Simulation summary

lithium cadmium fluoride LiCdF3 (Pm-3m); DFT (PBEsol); electron effective mass: 0.49 m_e
Pu2C3-type yttrium sesquicarbide, -1% [111] uniaxial strain; DFT (PBEsol); volume: 13.5 Å³/atom
Ca4GeN4 (P21/c), -1.5% biaxial strain in the (010) plane; DFT (PBEsol); hole mass (harmonic mean over directions): 1.198 m_e; energy relative to the unstrained cell: 4.284 meV/atom; mean in-plane stress, positive in tension: -3.112 GPa
CuPt-ordered InGaP2 (R3m); GFN1-xTB (tight binding) (remark: without LO-TO splitting); highest zone-center phonon: 344 cm-1 [expt.: InGaP2 (alloy, F-43m): highest zone-centre phonon = 372 cm⁻¹ (infrared transmission)]
Mn2STe (R3m), +2.25% shear strain between [0001] and [11-20]; revTPSS; magnetic moment: 2.46 μB/atom
intermetallic AgIn2Bi2 (I4mm); DFT-LDA; density of states within about 0.2 eV of the Fermi level: 0.511 states/eV per atom
zinc lead oxide ZnPbO3 (C2/m); PBE+D3(BJ); density: 7.635 g/cm³; mean distance to the nearest neighbour: 2.042 Å; lattice constant a: 15.59 Å; lattice constant b: 3.395 Å; lattice constant c: 5.477 Å; β of the conventional cell: 105.8 °
Ta2AsP (Imm2), +4.5% uniaxial strain along [010], other dimensions held; DFT (PBE); energy relative to the unstrained cell: 30.30 meV/atom; uniaxial stress, positive in tension: 12.44 GPa; mean Fermi velocity: 3.747 10⁵ m/s
MnSb4 (C2/m); PET-OMat-S (machine-learned potential); bulk modulus: 37 GPa
Al1 As2 B1 (P-4m2); DFT (PBE); lattice constant a: 3.684 Å; lattice constant c: 5.463 Å; density: 4.202 g/cm³; mean distance to the nearest neighbour: 2.237 Å
Cd5 S5 Se1 Zn1 (P31m); r2SCAN meta-GGA; calculated smallest direct gap: 1.575 eV
intermetallic CoCu3 (C2/m); r2SCAN meta-GGA; magnetic moment: 0.45 μB/atom